First-principles data

We ran PET-OMat-S (machine-learned potential) on LaCu3Al2 (space group P6/mmm) and found that its volume is 17 A^3/atom. When zinc-blende BeS (space group F-43m) is calculated with PBEsol, the volume is 14 A^3/atom. In the lab, unstrained PoO2 (Fm-3m) shows a volume of 14.93 Å³/atom (diffraction). When polonium dioxide (space group Fm-3m, No. 225) (+3% equibiaxial strain in (001)) is calculated with SOGGA, the volume is 14 A^3/atom. When ZrNbN2 (space group P4/mmm, No. 123) is calculated with PBEsol, the volume is 11 A^3/atom. We ran PBEsol on Zn5Se3Te2 (space group C2/m) and found that its volume is 20 A^3/atom. We ran HISS on Zr5Zn (space group P-62m, No. 189) and found that its volume is 22 A^3/atom. We ran MACE-MPA-0 (machine-learned potential) on ReIr3 (space group P63/mmc, No. 194) and found that its volume is 14 A^3/atom. In experiments on Ba3V2O8 (R-3m) at ambient pressure, the volume is 15.70 Å³/atom (diffraction). We ran MACE-MPA-0 (machine-learned potential) on gurimite (barium orthovanadate) (P = 4 GPa) and found that its volume is 16 A^3/atom. We ran r²SCAN on VTl2F4 (space group I4/mmm, No. 139) (+0.8% equibiaxial strain in (001)) and found that its volume is 17 A^3/atom. We ran r²SCAN on Cs4ZnP2 (space group R-3m, No. 166) (-1.6% equibiaxial strain in (0001)) and found that its volume is 42 A^3/atom. We ran PBEsol on WMo5 (space group C2/m, No. 12) and found that its volume is 15 A^3/atom. Measurements on unstrained AlN (P63mc) find a volume of 10.43 Å³/atom (diffraction). We ran HSE06 on aluminum nitride (space group F-43m, No. 216) (ε_[110] = -2%, uniaxial) and found that its volume is 10 A^3/atom. When carbon oxysulfide (space group R3m, No. 160) is calculated with HSE06+D3, the volume is 23 A^3/atom. When GaAl3As3Sb (space group P3m1) (+1.2% biaxial strain in the (0001) plane) is calculated with PBEsol, the volume is 25 A^3/atom. We ran AM05 on TaNbMoSi6 (space group P2, No. 3) and found that its volume is 14 A^3/atom. When Nb2TiAlC2 (space group P63mc, No. 186) is calculated with PBEsol, the volume is 13 A^3/atom.